Simulation summary

## KTi2TaO6 in P4mm, at 15 GPa
DFT-PBE results
remark: not the ground state
unit-cell parameter a: 3.851 angstrom
lattice parameter c: 7.846 angstrom
ρ: 5.877 g cm⁻³
average nearest-neighbor distance ⟨d_NN⟩: 1.987 angstrom
shortest center-to-vertex distance in the K coordination polyhedron: 2.654 angstrom
d_max from K to its first coordination shell: 2.727 angstrom

## Sr2HfFeO6 in Fm-3m
DFT (LDA) results
unit-cell parameter a: 7.733 angstrom
ρ: 7.261 g cm⁻³
average nearest-neighbor distance ⟨d_NN⟩: 2.040 angstrom

## Ir3Ni3GeSi2 in P-6, -2.25% biaxial strain in the (0001) plane
DFT-PBE results
unit-cell parameter a: 5.873 angstrom
lattice parameter c: 3.791 angstrom
ρ: 12.93 g cm⁻³
average nearest-neighbor distance ⟨d_NN⟩: 2.313 angstrom
shortest center-to-vertex distance in the Ir coordination polyhedron: 2.401 angstrom
d_max from Ir to its first coordination shell: 2.957 angstrom

## In2AlP2As in Imm2, -3% uniaxial strain along [010]
DFT-PBEsol results
unit-cell parameter a: 4.119 angstrom
unit-cell edge length b: 11.91 angstrom
lattice parameter c: 5.897 angstrom
ρ: 4.517 g cm⁻³
average nearest-neighbor distance ⟨d_NN⟩: 2.426 angstrom
shortest center-to-vertex distance in the As coordination polyhedron: 2.469 angstrom

## Ta2O5 in Pmm2
DFT-PBE results
unit-cell parameter a: 3.866 angstrom
unit-cell edge length b: 7.416 angstrom
lattice parameter c: 6.231 angstrom
ρ: 8.215 g cm⁻³
average nearest-neighbor distance ⟨d_NN⟩: 1.949 angstrom
shortest center-to-vertex distance in the O coordination polyhedron: 1.929 angstrom
expt.: Ta2O5 (orthorhombic): density = 8.27 g/cm³

## Ti7NiSi8 in Cm, +0.8% biaxial strain in the (100) plane
DFT-PBEsol results
unit-cell parameter a: 9.883 angstrom
unit-cell edge length b: 7.290 angstrom
lattice parameter c: 8.132 angstrom
ρ: 4.452 g cm⁻³
average nearest-neighbor distance ⟨d_NN⟩: 2.456 angstrom
shortest center-to-vertex distance in the Si coordination polyhedron: 2.380 angstrom

## Cr4Sb2O9 in Pbam
PBE+U results
unit-cell parameter a: 7.941 angstrom
unit-cell edge length b: 8.291 angstrom
lattice parameter c: 6.172 angstrom

## Cs2Sn2Cl3Br3 in P4mm
DFT-PBE results
unit-cell parameter a: 5.765 angstrom
lattice parameter c: 11.53 angstrom
ρ: 3.679 g cm⁻³
average nearest-neighbor distance ⟨d_NN⟩: 3.075 angstrom
shortest center-to-vertex distance in the Sn coordination polyhedron: 2.712 angstrom
d_max from Sn to its first coordination shell: 3.012 angstrom

## CsYCdSe3 in Cmcm, -2% biaxial strain in the (010) plane
DFT-PBE results
unit-cell parameter a: 4.216 angstrom
unit-cell edge length b: 16.56 angstrom
lattice parameter c: 10.98 angstrom
ρ: 4.947 g cm⁻³
average nearest-neighbor distance ⟨d_NN⟩: 2.854 angstrom
shortest center-to-vertex distance in the Cd coordination polyhedron: 2.608 angstrom
expt.: CsYCdSe3 (Cmcm): a = 4.239, b = 15.819, c = 11.064 Å (153 K, diffraction, on the paper's own axes); unstrained CsYCdSe3 (orthorhombic, Cmcm): density = 5.114 g/cm³ (153 K, calculated from X-ray cell)

## BaMoS4 in I4_1/a, -3% uniaxial strain along [001]
DFT-r2SCAN results
unit-cell parameter a: 6.554 angstrom
lattice parameter c: 15.84 angstrom
ρ: 3.528 g cm⁻³
average nearest-neighbor distance ⟨d_NN⟩: 2.366 angstrom
shortest center-to-vertex distance in the Ba coordination polyhedron: 3.258 angstrom
d_max from Ba to its first coordination shell: 3.262 angstrom

## CdSnO3 in R32
DFT-PBE results
unit-cell parameter a: 5.652 angstrom
lattice parameter c: 14.63 angstrom
ρ: 6.871 g cm⁻³
average nearest-neighbor distance ⟨d_NN⟩: 2.139 angstrom
shortest center-to-vertex distance in the Cd coordination polyhedron: 2.226 angstrom
d_max from Cd to its first coordination shell: 2.512 angstrom
expt.: CdSnO3 (perovskite type, Pnma): density = 7.615 g/cm³ (X-ray cell volume)

## W2S3Te in Imm2, -0.5% uniaxial strain along [100]
PBE+D3(BJ) results
unit-cell parameter a: 3.218 angstrom
unit-cell edge length b: 25.84 angstrom
lattice parameter c: 5.565 angstrom
ρ: 8.489 g cm⁻³
average nearest-neighbor distance ⟨d_NN⟩: 2.458 angstrom
shortest center-to-vertex distance in the Te coordination polyhedron: 2.706 angstrom

## HfTaFe4 in P6_3mc
DFT-PBE results
unit-cell parameter a: 4.887 angstrom
lattice parameter c: 7.958 angstrom
ρ: 11.76 g cm⁻³
average nearest-neighbor distance ⟨d_NN⟩: 2.568 angstrom

## ZrWMo in Imma, -0.5% biaxial strain in the (001) plane
DFT-PBEsol results
unit-cell parameter a: 5.291 angstrom
unit-cell edge length b: 5.338 angstrom
lattice parameter c: 7.593 angstrom
ρ: 11.49 g cm⁻³
average nearest-neighbor distance ⟨d_NN⟩: 2.809 angstrom
shortest center-to-vertex distance in the Mo coordination polyhedron: 2.646 angstrom

## CdZnSe2 in P3m1
DFT-PBEsol results
unit-cell parameter a: 4.126 angstrom
lattice parameter c: 6.837 angstrom
ρ: 5.531 g cm⁻³
average nearest-neighbor distance ⟨d_NN⟩: 2.492 angstrom
shortest center-to-vertex distance in the Se coordination polyhedron: 2.439 angstrom
d_max from Se to its first coordination shell: 2.625 angstrom

## In3AlAs4 in Cm
DFT-PBEsol results
unit-cell parameter a: 14.00 angstrom
unit-cell edge length b: 4.228 angstrom
lattice parameter c: 7.314 angstrom
ρ: 5.228 g cm⁻³
average nearest-neighbor distance ⟨d_NN⟩: 2.542 angstrom
∠(a, c) of the conventional cell: 100.0 degrees

## TiCrN2 in P3m1, +1.5% uniaxial strain along [0001]
DFT-PBE results
unit-cell parameter a: 3.204 angstrom
lattice parameter c: 5.187 angstrom
ρ: 4.604 g cm⁻³
average nearest-neighbor distance ⟨d_NN⟩: 1.950 angstrom
shortest center-to-vertex distance in the Ti coordination polyhedron: 1.977 angstrom
d_max from Ti to its first coordination shell: 1.984 angstrom

## WMoO6 in Cmm2, -1.5% uniaxial strain along [001]
DFT-r2SCAN results
unit-cell parameter a: 10.78 angstrom
unit-cell edge length b: 10.81 angstrom
lattice parameter c: 3.854 angstrom
ρ: 5.559 g cm⁻³
average nearest-neighbor distance ⟨d_NN⟩: 1.775 angstrom
shortest center-to-vertex distance in the Mo coordination polyhedron: 1.736 angstrom

## CrSe2 in P63/mmc, -1% biaxial strain in the (0001) plane
rev-vdW-DF2 results
unit-cell parameter a: 3.163 angstrom
lattice parameter c: 12.82 angstrom
ρ: 6.277 g cm⁻³
average nearest-neighbor distance ⟨d_NN⟩: 2.416 angstrom
shortest center-to-vertex distance in the Cr coordination polyhedron: 2.416 angstrom
d_max from Cr to its first coordination shell: 2.416 angstrom

## InAlS3 in P6_3/mmc
DFT-PBE results
unit-cell parameter a: 3.982 angstrom
lattice parameter c: 15.38 angstrom
ρ: 3.741 g cm⁻³
average nearest-neighbor distance ⟨d_NN⟩: 2.443 angstrom

## sinoite (Si2N2O)
DFT-PBEsol results
unit-cell parameter a: 8.921 angstrom
unit-cell edge length b: 5.518 angstrom
lattice parameter c: 4.865 angstrom
ρ: 2.779 g cm⁻³
average nearest-neighbor distance ⟨d_NN⟩: 1.669 angstrom
expt.: a = 8.843, b = 5.473, c = 4.835 Å (on the paper's own axes), density = 2.81 g/cm³ (orthorhombic, theoretical (full) density)

## LaYO3 in P21/m
DFT-PBEsol results
unit-cell parameter a: 5.858 angstrom
unit-cell edge length b: 3.757 angstrom
lattice parameter c: 6.618 angstrom
ρ: 6.290 g cm⁻³
average nearest-neighbor distance ⟨d_NN⟩: 2.273 angstrom
∠(a, c) of the conventional cell: 90.67 degrees

## Na3Ag2F5 in Immm, +1% uniaxial strain along [001]
DFT-PBE results
unit-cell parameter a: 3.362 angstrom
unit-cell edge length b: 4.841 angstrom
lattice parameter c: 17.63 angstrom
ρ: 4.395 g cm⁻³
average nearest-neighbor distance ⟨d_NN⟩: 2.376 angstrom
shortest center-to-vertex distance in the Na coordination polyhedron: 2.310 angstrom

## 8H-ZnS
DFT-r2SCAN results
unit-cell parameter a: 3.809 angstrom
lattice parameter c: 24.90 angstrom
ρ: 4.138 g cm⁻³
average nearest-neighbor distance ⟨d_NN⟩: 2.333 angstrom
expt.: a = 3.82, c = 24.96 Å (8H); ZnS (wurtzite, P63mc): density = 4 g/cm³ (293 to 298 K)

## GaInPSb in R3m, +0.8% uniaxial strain along [0001]
DFT-PBEsol results
unit-cell parameter a: 4.232 angstrom
lattice parameter c: 20.90 angstrom
ρ: 5.182 g cm⁻³
average nearest-neighbor distance ⟨d_NN⟩: 2.481 angstrom
shortest center-to-vertex distance in the Sb coordination polyhedron: 2.619 angstrom
d_max from Sb to its first coordination shell: 2.832 angstrom

## MnP-type WP, at 12 GPa
DFT-PBE results
unit-cell parameter a: 5.648 angstrom
unit-cell edge length b: 3.193 angstrom
lattice parameter c: 6.205 angstrom
ρ: 12.75 g cm⁻³
average nearest-neighbor distance ⟨d_NN⟩: 2.448 angstrom
shortest center-to-vertex distance in the W coordination polyhedron: 2.448 angstrom
expt.: WP (Pnma): a = 5.717, b = 3.238, c = 6.219 Å (diffraction, on the paper's own axes); WP (Pnma) at ambient pressure: density = 12.4 g/cm³

## Mo2TeS3 in Cm, +3% uniaxial strain along [001]
PBE+D3(BJ) results
unit-cell parameter a: 25.80 angstrom
unit-cell edge length b: 3.213 angstrom
lattice parameter c: 5.727 angstrom
ρ: 5.953 g cm⁻³
average nearest-neighbor distance ⟨d_NN⟩: 2.457 angstrom
shortest center-to-vertex distance in the Te coordination polyhedron: 2.702 angstrom

## PtNi3Ti2Si2 in Pm
DFT-PBE results
unit-cell parameter a: 4.750 angstrom
unit-cell edge length b: 4.056 angstrom
lattice parameter c: 5.506 angstrom
ρ: 8.233 g cm⁻³
average nearest-neighbor distance ⟨d_NN⟩: 2.446 angstrom
∠(a, c) of the conventional cell: 96.03 degrees

## GaTaCGe in P3m1, -2% biaxial strain in the (0001) plane
DFT-PBE results
unit-cell parameter a: 3.281 angstrom
lattice parameter c: 14.59 angstrom
ρ: 8.185 g cm⁻³
average nearest-neighbor distance ⟨d_NN⟩: 2.209 angstrom
shortest center-to-vertex distance in the Ga coordination polyhedron: 1.966 angstrom
d_max from Ga to its first coordination shell: 2.642 angstrom

## In3NAsSb in P3m1, at 1.5 GPa
DFT-PBEsol results
unit-cell parameter a: 4.066 angstrom
lattice parameter c: 20.75 angstrom
ρ: 6.206 g cm⁻³
average nearest-neighbor distance ⟨d_NN⟩: 2.432 angstrom
shortest center-to-vertex distance in the As coordination polyhedron: 2.547 angstrom
d_max from As to its first coordination shell: 2.588 angstrom

## WN in P6_3mc
DFT-PBEsol results
unit-cell parameter a: 2.889 angstrom
lattice parameter c: 6.416 angstrom
ρ: 14.17 g cm⁻³
average nearest-neighbor distance ⟨d_NN⟩: 1.991 angstrom
expt.: WN (phase not stated): density = 15940 kg/m³

## FeCoPtNi in Pmmm
DFT-PBE results
unit-cell parameter a: 3.641 angstrom
unit-cell edge length b: 3.656 angstrom
lattice parameter c: 3.741 angstrom
ρ: 12.29 g cm⁻³
average nearest-neighbor distance ⟨d_NN⟩: 2.580 angstrom
shortest center-to-vertex distance in the Pt coordination polyhedron: 2.580 angstrom